First-principles data

crystal & symmetry & case & measured & theory & volume per atom [A^3/atom] \\
\hline
theta-CuGa$_2$ & - & +4.5% biaxial strain in the (001) plane & unstrained CuGa2 (P4/mmm): volume 15.59 Å³/atom (diffraction) & DFT (PBEsol) & 16.0 \\
triclinic Hf$_3$ZrO$_8$ & P1 & P1 order with 50% unlike pairs & - & MACE-MPA-0 (machine-learned potential) & 11.9 \\
rhombohedral Fe$_3$NiSb$_{12}$ & R-3 & - & - & DFT (PBE) & 24.0 \\
tetragonal AlBN$_2$ & P-4m2 & - & - & DFT (PBE) & 8.2 \\
orthorhombic Sr$_2$BiTaO$_6$ & Amm2 & at 3 GPa & - & DFT (PBEsol) & 15.6 \\
rhombohedral ZnSnO$_3$ & R32 & started as R32 & - & SevenNet-l3i5 (machine-learned potential) & 11.9 \\
trigonal Mg$_2$ZnO$_3$ & P3m1 & - & - & rigid-ion Morse (force field) & 11.9 \\
rhombohedral Hf$_3$ZrN$_4$ & R-3m & +1% biaxial strain in the (10-10) plane & - & DFT (PBE) & 11.9 \\